First-principles data

Measurements on ScVO4 (I41/a) find a highest zone-centre phonon of 826.1 cm⁻¹ (powder, Raman). According to DFT-r2SCAN, orthorhombic ScVO<sub>4</sub> (scandium vanadate) (space group Cmcm, no. 63) (remark: without LO-TO splitting) has a top optical phonon of 939 cm-1.
Measurements on MgRh6P4 (P-6m2) find a volume of 13.69 Å³/atom (diffraction). According to DFT-r2SCAN, hexagonal MgRh<sub>6</sub>P<sub>4</sub> (space group P-6m2, no. 187) has a volume of 14 Å³/atom.
At the r2SCAN+rVV10 and r2SCAN level, Ag2InGaTe2Se2 (space group C2) (remark: signs depend on the cell's orientation) shows a piezoelectric strain coefficient (d14) of 2.1 pC/N, a piezoelectric strain coefficient (d16) of -10.6 pC/N, a piezoelectric strain coefficient (d21) of -1.5 pC/N, a piezoelectric strain coefficient (d22) of 0.5 pC/N, a piezoelectric strain coefficient (d23) of 0.8 pC/N and a piezoelectric strain coefficient (d25) of 2.4 pC/N.
At the r2SCAN + SOC level, p-type conduction in double perovskite Ba<sub>2</sub>MgMoO<sub>6</sub> shows a Seebeck coefficient at 300 K (doping 1e+18 per cm³) of 755 μV/K, a Seebeck coefficient at 300 K (doping 1e+19 per cm³) of 557 μV/K, a Seebeck coefficient at 300 K (doping 1e+20 per cm³) of 360 μV/K and a Seebeck coefficient at 300 K (doping 1e+21 per cm³) of 173 μV/K.
At the DFT-r2SCAN level, orthorhombic Mg<sub>2</sub>AsN<sub>3</sub> (space group Cmc2<sub>1</sub>, no. 36) (remark: signs depend on the cell's orientation) shows a piezoelectric stress coefficient (e15) of -0.30 C/m², a piezoelectric stress coefficient (e24) of -0.15 C/m², a piezoelectric stress coefficient (e31) of -0.65 C/m², a piezoelectric stress coefficient (e32) of -0.65 C/m² and a piezoelectric stress coefficient (e33) of 1.82 C/m².
At the DFT-HSE06 level, triclinic SrFe(CO<sub>3</sub>)<sub>2</sub> (space group P-1, no. 2) shows an electronic permittivity of 2.79, a refractive index of 1.67, a birefringence of 0.195, a reflectance below the gap of 0.063 and an electronic polarisability of 10.6 Å³ per formula unit.
According to r2SCAN+rVV10, orthorhombic CsDyCdTe<sub>3</sub> (space group Cmcm, no. 63) has a vibrational free energy (50 K) of 14 meV/atom, a vibrational free energy (100 K) of 5 meV/atom, a vibrational free energy (200 K) of -28 meV/atom, a vibrational free energy (298 K) of -74 meV/atom, a vibrational free energy (600 K) of -258 meV/atom and a vibrational free energy (1000 K) of -563 meV/atom.
According to r2SCAN+U, K2NiF4 (space group I4/mmm) has an energy of formation of -2.8 eV/atom.
According to DFT-r2SCAN, VSbO4 (space group P21/c) (at 300 K) has a lattice thermal conductivity within one 100 nm grain (a) of 13 W/(m K), a lattice thermal conductivity within one 100 nm grain (b) of 13 W/(m K) and a lattice thermal conductivity within one 100 nm grain (c) of 17 W/(m K).
At the HSE06 + SOC level, holes in AgO (space group I41/a) shows a Seebeck coefficient at 300 K (doping 1e+18 per cm³) of 644 μV/K, a Seebeck coefficient at 300 K (doping 1e+19 per cm³) of 447 μV/K, a Seebeck coefficient at 300 K (doping 1e+20 per cm³) of 254 μV/K and a Seebeck coefficient at 300 K (doping 1e+21 per cm³) of 101 μV/K.
At the r2SCAN + SOC level, Ag2HgGeTe2S2 (space group C2) (remark: The undoped crystal's own electrons and holes change the coefficient by 10 μV/K or more up to 10¹⁹ per cm³ at 600 K and up to 10²⁰ at 900 K, and the second set's often at heavier doping and lower temperature too. Those values, of which some even have their sign reversed, hang on the gap, and on giving electrons and holes the same relaxation time. r2SCAN usually makes a gap too narrow. HSE06 gives these bands a gap of 0.75 eV) shows a undoped Seebeck coefficient (best conducting, 300 K) of -336 μV/K, a undoped Seebeck coefficient (best conducting, 600 K) of -193 μV/K, a undoped Seebeck coefficient (best conducting, 900 K) of -143 μV/K, a undoped Seebeck coefficient (second, 300 K) of -318 μV/K, a undoped Seebeck coefficient (second, 600 K) of -203 μV/K and a undoped Seebeck coefficient (second, 900 K) of -150 μV/K.
According to DFT-r2SCAN, monoclinic KBiO<sub>2</sub> (space group C2/c, no. 15) (300 K) has a lattice thermal conductivity (a) of 2.2 W/(m K), a lattice thermal conductivity (b) of 1.2 W/(m K) and a lattice thermal conductivity (c) of 2.3 W/(m K).